Crystal & Symmetry & Method & V/N [Å^3/atom] & experiment \\
\hline
Cr$_{2}$Mo$_{2}$N$_{3}$ & P6$_{3}$/mmc & r²SCAN & 10 & - \\
SrZn2MoN4 & Pc & r²SCAN & 14 & - \\
GeSe2 & P21/c & r2SCAN+rVV10 & 28 & - \\
Cr$_{2}$SiOSe$_{4}$ & C2/m & r2SCAN+rVV10 & 21 & - \\
NiPdCu$_{2}$ & P4/mmm & PBEsol & 12 & - \\
Na$_{3}$ZnMn$_{2}$FeSc$_{3}$O$_{10}$ & Cm & r²SCAN & 12 & - \\
AlZrMoS$_{5}$ & R$\bar{3}$m & r2SCAN+rVV10 & 20 & - \\
AlN & Fd$\bar{3}$ & r²SCAN & 17 & AlN (P63mc): volume 10.43 Å³/atom (diffraction) \\
Ge$_{2}$MoO$_{7}$ & C2 & r²SCAN & 13 & - \\
AgCuF4 & P21 & r²SCAN & 13 & - \\
Ni$_{3}$GeS$_{5}$ & P2$_{1}$/m & r2SCAN+rVV10 & 16 & - \\
GeIrO$_{3}$ & Pm & r²SCAN & 10 & - \\
Ra2BaIrO6 & I4/m & r²SCAN & 17 & - \\
Li3FeO4 & P2/c & r2SCAN+U & 8 & - \\
InZr2TiN5 & Cmcm & r²SCAN & 12 & - \\
KLi$_{3}$Ti$_{2}$F$_{12}$ & P312 & r²SCAN & 32 & - \\